Computed values

With MS2, we obtain for fluorite-type SrF2 a longitudinal sound speed of 5.36 km s⁻¹, a transverse sound speed cT of 2.92 km s⁻¹ and a characteristic Debye temperature Θ of 383 K. As measured, it has a longitudinal speed of sound of 5.435 km/s (fluorite), a transverse speed of sound of 2.856 km/s (fluorite, 295 K, Hill average of single-crystal constants, ultrasonic pulse) and a Debye temperature of 374.7 K (fluorite, 298 K, from elastic constants, Hill average of single-crystal constants, ultrasonic pulse). With an optimally tuned hybrid with spin-orbit coupling, we obtain for YCd4O(BO3)3 (No. 8) (on the r2SCAN structure) a computed band gap of 4.65 eV. With HSEsol, we obtain for tetragonal TlInSe2 a computed band gap of 0.95 eV. When it is measured, the band gap is 1.2 eV (indirect). With r²SCAN+D4, we obtain for hcp Zn (P63/mmc) an elastic constant C33 of 74.5 GPa, an elastic constant C44 of 50.0 GPa and an elastic constant C66 of 77.7 GPa. Measurements on it find a C33 of 61.8 GPa (hcp (Mg type), single crystal), a C44 of 38.8 GPa (single crystal, 300 K) and a C66 of 63.6 GPa (single crystal, 295 K, ultrasonic pulse). Calculations on zincblende CuF with BLYP yield a net spin moment of 0.00 μB per atom. With an optimally tuned hybrid with spin-orbit coupling, we obtain for YSAG (Y3Sc2Al3O12) (on the r2SCAN structure) a computed direct gap Eg^dir of 7.27 eV. In the lab, Y3Sc2Al3O12 (Ia-3d) shows a band gap of 6.0 eV (garnet, 298 K). Calculations on KSb5S8 (No. 7) with LAK (remark: it relaxed far from the starting structure) yield a unit-cell parameter a of 8.488 Å, a length of lattice vector b of 20.327 Å, a unit-cell parameter c of 12.557 Å and a β of 131.24 °. With r²SCAN, we obtain for FeSi-type PtAl an E_f of -1.11 eV/atom. Experiment gives it a formation enthalpy of -47.95 kcal/mol (298 K). With CAM-B3LYP, we obtain for tetragonal BaMoO4 (on the r2SCAN structure) a computed band gap of 8.79 eV. When BaMoO4 (I41/a) is measured, the optical gap is 4.43 eV (at an unstated temperature, by optical absorption, on a single crystal). With r²SCAN+rVV10, we obtain for FeSi-type OsSi (No. 198) a computed direct gap Eg^dir of 0.67 eV. Experiment gives it a band gap of 0.34 eV (cubic). With r²SCAN, we obtain for Pt a modulus of elasticity in shear (isotropic) of 50.3 GPa, a polycrystalline elastic modulus E of 142 GPa, an orientation-averaged Poisson's ratio of 0.413, an elastic constant C11 of 331 GPa, an elastic constant C12 of 243 GPa and an elastic constant C13 of 243 GPa. Experimentally, Pt (Fm-3m) has a shear modulus of 61 GPa (fcc), a Young's modulus of 171 GPa (298 K, commercially pure), a Poisson's ratio of 0.39 (298 K, annealed), a C11 of 346.7 GPa (single crystal, 300 K) and a C12 of 251 GPa (cubic, single crystal, 298 K). Calculations on sigma-phase Ta2Al with r²SCAN+D3 yield a unit-cell parameter a of 9.859 Å and a unit-cell parameter c of 5.164 Å. Measurements on Ta2Al (P42/mnm) find a = 9.828, c = 5.232 Å (Nb2Al type). With r²SCANh, we obtain for AlB2-type ZrB2 a modulus of elasticity in shear (isotropic) of 247 GPa, a polycrystalline elastic modulus E of 556 GPa, an orientation-averaged Poisson's ratio of 0.127, an elastic constant C11 of 594 GPa, an elastic constant C12 of 55.1 GPa and an elastic constant C13 of 121 GPa. Experimentally, it has a shear modulus of 220 GPa (ceramic), a Young's modulus of 503 GPa (297 K), a Poisson's ratio of 0.11 (polycrystal), a C11 of 568 GPa (hexagonal), a C12 of 56.9 GPa (single crystal, 300 K) and a C13 of 121 GPa (hexagonal). With B3LYP, we obtain for ceria (CeO2) a TO phonon wavenumber at the Brillouin zone centre of 254 cm⁻¹. In the lab, it shows a zone-centre TO phonon of 274 cm⁻¹ (fluorite). With vdW-DF3-opt2, we obtain for Cr2GaC (No. 194) an atomic volume of 11.0 Å^3/atom. Calculations on HoPO4 (I41/amd) with revPBE yield a modulus of elasticity in shear (isotropic) of 59.5 GPa, a polycrystalline elastic modulus E of 154 GPa, an orientation-averaged Poisson's ratio of 0.294, an elastic constant C11 of 220 GPa, an elastic constant C12 of 24.4 GPa and an elastic constant C13 of 88.0 GPa. When it is measured, the Young's modulus is 170 GPa (polycrystal, 98% dense) and the Poisson's ratio is 0.299 (polycrystal, 98% dense). With r²SCAN0, we obtain for matlockite-type BaClF (P4/nmm) an atomic volume of 23.2 Å^3/atom. Measurements on it find a volume of 23.25 Å³/atom (diffraction). Calculations on AuCu3-type LaPd3 with optB88-vdW yield a unit-cell parameter a of 4.226 Å. When it is measured, a = 4.225 Å (diffraction). With BLYP, we obtain for AlB2-type VB2 an E_f of -0.62 eV/atom. When it is measured, the formation enthalpy is -212 kJ/mol, or -0.733 eV per atom (at 298 K, by solute-solvent drop calorimetry). With HSE06+D3, we obtain for europium iron garnet (Eu3Fe5O12) a modulus of elasticity in shear (isotropic) of 79.0 GPa, a polycrystalline elastic modulus E of 205 GPa, an orientation-averaged Poisson's ratio of 0.296, an elastic constant C11 of 279 GPa, an elastic constant C12 of 112 GPa and an elastic constant C13 of 112 GPa. Measurements on it find a shear modulus of 74.5 GPa (garnet, 298 K, Hill average of single-crystal stiffnesses), a Young's modulus of 192.6 GPa (garnet, 298 K, Hill average of single-crystal stiffnesses), a Poisson's ratio of 0.293 (garnet, 298 K, Hill average of single-crystal stiffnesses), a C11 of 251 GPa (ultrasonic velocities) and a C12 of 107 GPa (garnet). With HSE06, we obtain for A-type Ce2O3 (on the r2SCAN+U structure) a computed band gap of 2.95 eV. As measured, it has a band gap of 2.4 eV. With r²SCAN+rVV10, corrected for spin-orbit coupling, we obtain for KSb (No. 14) an E_f of -0.57 eV/atom. Measurements on it find a formation enthalpy of -83 kJ/mol (298 K, thermochemical tables). Calculations on Cu2ZnSnSe4 (I-42m) with HSE06 yield an atomic volume of 23.4 Å^3/atom. As measured, it has a volume of 22.93 Å³/atom (diffraction). With rVV10, we obtain for Mo3Sb7 (No. 229) a net spin moment of 0.00 μB per atom. Calculations on tetragonal Heusler Rh2FeSn with OFR2 yield a Rh spin moment of 0.41 μ_B and a Fe spin moment of 3.20 μ_B. With revPBE, we obtain for Mg2Cu (No. 70) an E_f of -0.11 eV/atom. Measurements on it find a formation enthalpy of -28.8 kJ/mol (298 K). With r²SCAN, we obtain for Cs2ZnGe3Te8 (No. 19) a unit-cell parameter a of 8.252 Å, a length of lattice vector b of 13.644 Å and a unit-cell parameter c of 19.023 Å. When Cs2ZnGe3Te8 (P212121) is measured, a = 8.134, b = 13.114, c = 18.826 Å (293 K, diffraction, on the paper's own axes). With r²SCAN0, we obtain for gamma-Bi2WO6 a unit-cell parameter a of 5.453 Å, a length of lattice vector b of 16.490 Å and a unit-cell parameter c of 5.489 Å. Experiment gives it a = 5.42 Å (russellite, on the paper's own axes). With r²SCANh, we obtain for Ba3Ta2Se9 (No. 14) a computed band gap of 2.07 eV. When it is measured, the band gap is 1.6 eV (monoclinic Ba3TM2Se9 type, powder, 298 K, UV-vis diffuse reflectance). With r²SCAN+rVV10, we obtain for alunite (KAl3(SO4)2(OH)6) an elastic constant C33 of 79.4 GPa, an elastic constant C44 of 51.1 GPa and an elastic constant C66 of 74.4 GPa. With SCAN, we obtain for α-BeH2 (No. 72) a modulus of elasticity in shear (isotropic) of 26.2 GPa, a polycrystalline elastic modulus E of 59.5 GPa, an orientation-averaged Poisson's ratio of 0.134, an elastic constant C11 of 50.1 GPa, an elastic constant C12 of 2.5 GPa and an elastic constant C13 of 2.9 GPa. With LAK, we obtain for hexagonal FeGe an E_f of 0.15 eV/atom.